First-principles data

Measurements on bulk WS2 (3R, R3m) find a smallest direct gap of 2.06 eV (77 K, A exciton transition energy, exciton binding not added). A freestanding sheet of 3R-WS<sub>2</sub> [R3m, no. 160] (3 monolayers) was studied in DFT-PBE, where its calculated direct band gap equals 1.728 eV.
Within DFT (LDA), a sheet of ZrSnSSe3 is found to have a workfunction of 6.0 eV.
A freestanding sheet of monoclinic In<sub>4</sub>Se<sub>3</sub>S [Cm, no. 8] (1L) was studied in PBE+D3(BJ) (remark: doubtful), where its IP equals 6.1 eV.
Experiment gives undoped MgF2 (P42/mnm) a band gap of 12.4 eV (reflectance). O on the F site (OF) in rutile MgF<sub>2</sub> [P4<sub>2</sub>/mnm, no. 136] (25% O doping, -2.4% biaxial strain in the (001) plane) was studied in DFT (LDA), where its calculated max. energy gap near E<sub>F</sub> equals 5.472 eV and its calculated energy separation between the highest filled and lowest empty states equals 0.000 eV.
Experiment gives PbO (Pbcm) a formation enthalpy of -218.1 kJ/mol (massicot, 298.15 K). Within r2SCAN+D3(BJ), massicot (PbO) is found to have a formation energy from the elements of -1.3 eV atom⁻¹.
H2InCrO4 [Pm] was studied in DFT-PBE, where its cell length a equals 4.500 Å, its unit-cell parameter b equals 3.164 Å and its c lattice constant equals 5.149 Å.
The neutral Sn vacancy (VSn) (site 1 of 2) in orthorhombic Sn<sub>3</sub>GeO<sub>8</sub> [Cmmm, no. 65] (periodic cell with 24 atoms) was studied in DFT-PBEsol, where its calculated max. energy gap near E<sub>F</sub> equals 1.149 eV and its calculated energy separation between the highest filled and lowest empty states equals 0.000 eV.
hexagonal Ba<sub>2</sub>Ag<sub>2</sub>PBi (11-20) [P-6m2, no. 187] (film thickness 9.4 Å) was studied in PET-MAD-S 1.6 (machine-learned potential), where its surface energy σ equals 0.7 J/m^2.
orthorhombic Ta<sub>2</sub>O<sub>5</sub> (010) [Cmmm, no. 65] (film thickness 6.5 Å) was studied in LAK (remark: doubtful: it includes the strain energy of another functional's geometry), where its surface energy σ equals 0.8 J/m^2.
orthorhombic W<sub>3</sub>MoSi<sub>8</sub> (010) [Immm, no. 71] (film thickness 11.7 Å) was studied in PET-MAD-S 1.6 (machine-learned potential), where its surface energy σ equals 2.2 J/m^2.
trigonal Si<sub>3</sub>SnC<sub>2</sub> [P321, no. 150] was studied in DFT-PBEsol, where its harmonic mean of the directional hole effective masses equals 0.304 m_0, its isotropic shear modulus μ (Hill approximation) equals 92.07 GPa, its VRH-averaged elastic modulus E equals 225.6 GPa, its max. Γ phonon freq. (computed cell) equals 921.5 cm-1, its ΔH<sub>mix</sub> relative to SiSn (P-6m2) and SiC (P-6m2) equals 189.4 meV atom⁻¹ and its isotropic Poisson ratio (VRH) equals 0.225.
Within DFT-PBE, monoclinic NbVO<sub>5</sub> (010) [Cm, no. 8] (film thickness 5.5 Å) is found to have an electron affinity of 4.6 eV.
Within PBE+D3(BJ), the neutral In vacancy (VIn) in a sheet of BiInSe<sub>3</sub> (periodic cell with 20 atoms) (remark: doubtful) is found to have a net spin magnetic moment per cell of 1.011 Bohr magnetons.
Within vdW-DF2, tetragonal Sn<sub>3</sub>PbSeS<sub>3</sub> [P4/mmm, no. 123] is found to have an isotropic shear modulus μ (Hill approximation) of 25.66 GPa, a VRH-averaged elastic modulus E of 64.23 GPa, an isotropic Poisson ratio (VRH) of 0.252, a speed of sound (longitudinal, polycrystalline) of 3.885 km s⁻¹, a polycrystalline transverse sound velocity of 2.238 km s⁻¹ and a θ<sub>D</sub> from the mean sound velocity of 238.3 K.
Within SevenNet-l3i5 (machine-learned potential), monoclinic GaAl<sub>3</sub>As<sub>4</sub> (010) [Cm, no. 8] (film thickness 9.9 Å) is found to have a surface energy σ of 0.6 J/m^2.
δ-WN (11-20) [P-6m2, no. 187] (film thickness 8.6 Å) was studied in DFT-PBEsol (remark: doubtful: it includes the strain energy of another functional's geometry), where its surface energy σ equals 2.1 J/m^2.